Simulation summary

MgZnO$_{2}$ (R3m), -1.5% (0001) biaxial strain, out-of-plane dimension fixed by GGA-PBEsol → theoretical minimum direct band gap 1.473 eV [expt.: MgZnO2 (alloy, P63mc): band gap = 4.5 eV (film)]
RbP$_{3}$ (I4/mcm) by MACE-MPA-0 (machine-learned potential) (remark: doubtful: it relaxed to a cell whose proportions differ from the given one's by over 8%) → cell volume per atom 32 Å³/atom